Within DFT (PBEsol), orthorhombic Ca$_3$SiO (Imma) is found to have a calculated density of 2.697 g/cm3, a mean NN distance of 2.485 Å, an a-axis length of 6.583 Å, a cell parameter along the b axis of 9.309 Å, a lattice parameter c of 6.604 Å and a mean Si–neighbor distance (12 nearest neighbors) of 3.298 Å. As measured, it has a = 6.67, b = 9.43, c = 6.67 Å (powder X-ray diffraction, on the paper's own axes).
Within DFT (PBE), Li3Ga2 (R-3m) is found to have a density of electronic states g(E) within roughly 0.4 eV on either side of the Fermi level of 0.178 states/eV per atom.
Within PBE+D3(BJ), the (100) surface plane of orthorhombic CuSe$_2$ (Pnnm) (9.9 Å film) is found to have a work function φ of 4.9 eV.
Within DFT (PBEsol), B20 NiSi (P213) is found to have a density of electronic states g(E) within roughly 0.2 eV on either side of the Fermi level of 0.336 states/eV per atom.
The (11$\bar{2}$0) surface plane of trigonal LaLuO$_3$ (P3m1) (7.5 Å film) was studied in PBE+D3(BJ), where its conduction band minimum below the vacuum level equals 1.4 eV.
Within PET-OMat-S (machine-learned potential), the (10-10) surface of RhPt (R-3m) (5.5 Å film) is found to have an E$_{surf}$ of 2.1 J/m².
The (0001) surface of dhcp Co (P63/mmc) (14.1 Å film) was studied in DFT (PBEsol), where its density of electronic states g(E) within roughly 0.2 eV on either side of the Fermi level equals 0.899 states/eV per atom, its spin polarization around the Fermi energy equals -64.53 % and its largest local spin magnetic moment μ$_{spin}$ equals 1.763 Bohr magnetons.
Hf3As2S3 (P-62m) was studied in DFT (PBEsol), where its density of electronic states g(E) within roughly 0.4 eV on either side of the Fermi level equals 0.186 states/eV per atom.
Within PBE+D3(BJ), a (110)-oriented slab of InSb (about 12 Å thick, with Bi for the outermost Sb) is found to have a computed minimum direct energy gap of 0.609 eV.
Within rev-vdW-DF2, a (010)-oriented surface of Ge3SSeTe (Cm) (d_slab = 10.0 Å) is found to have a conduction band minimum below the vacuum level of 4.4 eV.
Within rev-vdW-DF2, a sheet of FeSe (P4/nmm) (2 layers) (remark: doubtful) is found to have a work function φ of 4.6 eV. Measurements on FeSe (P4/nmm) find a work function of 5.05 eV (on the (001) face, by laser photoemission, on a cleaved crystal).
Carbon at the phosphorus position (site 1 of 2) in a sheet of ordered Ge$_2$PBr$_{0.5}$Cl$_{0.5}$ (25% C) was studied in DFT (PBEsol) (remark: doubtful), where its work function φ equals 5.2 eV.
monoclinic NaGaSiGeO$_6$ (C2) was studied in MACE-MPA-0 (machine-learned potential), where its transverse acoustic velocity v$_T$ in polycrystalline form equals 3.579 km s⁻¹ and its θ$_D$ from the mean sound velocity equals 526.0 K.
monoclinic ordered Ge$_{1.5}$Si$_{1.5}$N$_4$ (Pm) was studied in DFT (PBE), where its a-axis length equals 7.879 Å, its cell parameter along the b axis equals 3.016 Å and its lattice parameter c equals 7.885 Å.
The (001) surface of rock-salt MgS (Fm-3m) (7.8 Å film) was studied in DFT (PBEsol), where its conduction band minimum below the vacuum level equals 2.8 eV.
Within DFT (LDA), the (010) surface of Ni2GeSi (P21/m) (5.1 Å film) is found to have a work function φ of 4.6 eV.